Simulation summary

| Compound | Space group | Case | measured | Theory | Remark | Result |
|---|---|---|---|---|---|---|
| Mg3Hg4Se2Te5 | R3m, No. 160 | at 4 GPa | - | DFT (r2SCAN) | - | volume 30.1 Å³/atom |
| Mo2Pt2Se7Te | P3m1, No. 156 | - | - | rev-vdW-DF2 | - | formation energy -0.30 eV/atom |
| BeHgSi2N4 | C222, No. 21 | - | - | DFT (PBEsol) | - | density of states within about 0.2 eV of the Fermi level 0.217 states/eV per atom |
| Sc3Ti2N4 | R-3m | - | - | N12 | - | volume 11.4 Å³/atom |
| TiCo4Ge3 | I4/mmm, No. 139 | - | - | DFT (PBEsol) | - | net magnetic moment 0.34 μB/atom |
| SbAlPAs | Cm, No. 8 | - | - | DFT (r2SCAN) | - | formation energy -0.13 eV/atom |
| Co5Fe3 | Pmmm | - | - | PET-OMat-S (machine-learned potential) | - | lowest optical phonon at the zone centre (negative if imaginary) 65.61 cm⁻¹ |
| La2GaAl2Pb | P-6m2, No. 187 | - | - | DFT (LDA) | - | density of states within about 0.2 eV of the Fermi level 0.458 states/eV per atom |
| M-Nb2O5 | - | - | volume 14.29 Å³/atom (diffraction) | DFT (PBEsol) | - | volume 14.1 Å³/atom |
| FePtCu | Imm2, No. 44 | spins up-up-down | - | WC | - | net magnetic moment 0.36 μB/atom |
| U2RhMg8 | P4/mmm, No. 123 | - | - | DFT (LDA) | - | net magnetic moment 0.63 μB/atom |
| Ti2MoN3 | Immm | at 3 GPa | - | AM05 | - | density of states within about 0.2 eV of the Fermi level 0.445 states/eV per atom |
| Ta2AsP | Imm2 | Imm2 order with 33% unlike pairs | - | DFT (LDA) | doubtful: it includes the strain energy of another functional's geometry | formation energy -0.79 eV/atom |
| Ga4NP3 | P3m1 | at 6 GPa | - | PET-OMat-S+D3(BJ) (machine-learned potential) | - | volume 16.9 Å³/atom |
| CoPtNiSi3 | Pmm2, No. 25 | -3.6% uniaxial strain along [100], other dimensions held | - | hybrid DFT (HSE06) | - | calculated band gap 0.00 eV |
| GaB2NSb2 | P3m1 | - | - | DFT (PBEsol) | - | formation energy 0.17 eV/atom |